DFT-r2SCAN predicts that V₂GaC MAX phase has an E_form of the lowest-energy stoichiometric antisite pair of 3.41 eV.

DFT-r2SCAN predicts that LaPdHg (space group P6̄2m, No. 189) has a V/N of 23.8 Å3/atom.

DFT-HSE06 gives lithium calcium orthosilicate (space group I4̄2m, No. 121) a theoretical minimum direct band gap of 7.73 eV.

DFT-HSE06 gives La₄Nd₄O₇S₄ (space group Cm, No. 8) (remark: 4f levels left out) a theoretical electronic band gap of 0.95 eV.

DFT-r2SCAN predicts that Mg8Zr16N23Se (space group Pm) (no spin) has a formation enthalpy of -1.68 eV per atom.

r2SCAN's bands with HSE06's correction to the gap (with spin-orbit coupling) gives GeSb₄Se₈ (space group F4̄3m, No. 216) (temperature: 300, carriers: electrons, doping: 19) a theoretical E_g (with SOC) of 0.82 eV.

DFT-HSE06 gives NZP-type calcium titanium phosphate a formation enthalpy of -2.77 eV per atom.

r2SCAN+rVV10 predicts that SrNiIn₄ (space group Cmcm, No. 63) (face: (0 1 0)) has an E_surf of the energetically most favourable (010) termination of 0.79 J m-2.

DFT-r2SCAN predicts that a (112̄0)-oriented surface of Li₄Pd₃Ga (space group R3m, No. 160) has an E_vac − E_F of 3.63 eV.

DFT-r2SCAN predicts that Mg2Al2Po5 (space group P-3m1) has a magnetic moment of 0.00 μ_B/atom.

r2SCAN+rVV10 gives CuNbO₃F (space group P1̄, No. 2) a V/N of 12.2 Å3/atom. Experiment gives it a volume of 12.44 Å³/atom (diffraction).

r2SCAN-L gives ordered Hf₀.₈₇₅Ti₀.₁₂₅SnF₆ (space group Fm3̄m, No. 225) (element: F) a site-averaged ¹⁹F isotropic magnetic shielding of 139 ppm and a range of ¹⁹F NMR shieldings across sites of 154 ppm.